First-principles data

We ran r2SCAN meta-GGA on the point defect V_Ba⁰ in barium strontium hafnium oxide Ba2SrHf2O7 [#139] (24-atom cell) and found that its average outward breathing displacement of the defect's nearest neighbours is 0.062 angstrom and its max. displacement of host atoms is 0.164 angstrom.

When the potassium sodium vanadium oxide KNa2VO4 [#121] is calculated with r2SCAN+rVV10, the atomic volume is 15 Å3/atom.

When a neutral In vacancy (site 2 of 2) in Sc5In2GaN8 [Cm] (32-atom cell, from the pure elements) is calculated with DFT-LDA (remark: doubtful: it includes the strain energy of another functional's geometry), the E_form is 5.5 eV.

Experiment gives Pb2PdCl6 (P21/c) a = 9.037, b = 6.224, c = 8.162 Å (single crystal, single-crystal X-ray diffraction, on the paper's own axes). When the lead palladium chloride Pb2PdCl6 [#14] is calculated with HSE06 hybrid DFT, the unit-cell parameter a is 9.525 angstrom, the b is 6.626 angstrom, the cell parameter along the c axis is 7.914 angstrom and the angle between the a and c axes of the conventional cell is 89.48 deg.

When TaNbCo3Al3 [P4mm] is calculated with WC, the electronic DOS in a window of about ±0.4 eV centered on the Fermi energy is 0.899 states/eV per atom, the spin polarization near the Fermi level is 1.16 % and the maximum site-projected spin moment is 0.382 μB.

We ran SCAN+rVV10 on the point defect Ge_As in chalcopyrite-ordered Ga2AsSb (1 in 8) and found that its calculated energy of the lowest unoccupied state relative to the highest occupied state is 0.000 eV.

When a (010)-oriented Cs2OsO2F4 surface [#12] (6.3 Å film) is calculated with vdW-DF-cx, the ionization potential is 4.2 eV.

When the point defect Lu_Ca in a sheet of CaFAt (1 in 8) is calculated with r2SCAN meta-GGA (remark: doubtful), the ionization potential is 2.6 eV.